compound  symmetry  case  method  remark  result  observed
LaGaSe2  Pmc21  -  DFT-HSE06  -  atomic volume 24.8 A^3/atom  -
ZnAl2O4 spinel  Fd-3m  -2.25% uniaxial strain along [110]  DFT-PBEsol  without LO-TO splitting  top zone-centre optical mode 761 cm⁻¹  unstrained ZnAl2O4 (Fd-3m): highest zone-centre phonon 758 cm⁻¹ (single crystal, Raman)
Nb  Fd3̄m  -  OFR2  -  average DOS within approximately ±0.2 eV of the Fermi level 1.007 states/eV per atom; ΔE vs. BCC 159.9 meV atom⁻¹  -
IrSiSe  P2₁/c  -  DFT (LDA)  -  calculated minimum direct energy gap 1.120 eV  -
BiLaNa₂TeS₃  Pm  +1% [001] uniaxial strain  DFT-r2SCAN  -  first-shell Bi bond distance (max.) 3.056 Å; mean lateral strain ε_lat -0.320 %  -
Al2C  P63/mmc  -  DFT-r2SCAN  -  unit-cell edge length a 3.122 Å; length of lattice vector c 9.330 Å; volumetric mass density 2.783 g/cm3; average nearest-neighbour interatomic distance 2.072 Å  -
Zn₂HgCdS₄  Cm  -1.5% [010] uniaxial strain  DFT-HSE06  -  calculated band gap 1.99 eV  -
Fe3NiCo2  Cmmm  -  EAM (force field)  doubtful: it relaxed to a cell whose proportions differ from the given one's by over 8%; without LO-TO splitting  top zone-centre optical mode 310 cm⁻¹  -
Ta5W  P-3m1  at 16 GPa  DFT (LDA)  -  atomic volume 15.7 A^3/atom  -
ScMn5  F-43m  -  DFT (LDA)  not the ground state  total magnetic moment per atom 0.00 μB per atom  -
Al₄PAs₂Sb  P4̄2m  +2.4% [110] uniaxial strain  PET-OMat-S (machine-learned potential)  -  energy relative to the unstrained structure 3.863 meV atom⁻¹; uniaxial stress (tension positive) 2.149 GPa  -
AuIr₂Sc₄  R3̄m  -  r²SCAN+SOC  -  average DOS within approximately ±0.2 eV of the Fermi level 0.432 states/eV per atom  -
K2BeGeTe4  I-4  -  DFT-HSE06  -  calculated band gap 1.58 eV  -
Ag₅Ba₂AsSe₅S  Cm  -  r²SCAN+rVV10  -  hole conductivity effective mass (directional harmonic mean) 1.013 m0  -
K2NiF4-type Ca₂SiO₄  -  shear strain of +1.5% between the [001] and [100] directions  DFT-PBEsol  -  lowest optical-branch frequency at the BZ center (negative for an imaginary mode) 193.0 cm⁻¹  -
SrHfV2O8  C2/m  -  rSCAN  doubtful: it includes the strain energy of another functional's geometry  ΔH_f -3.14 eV/atom  -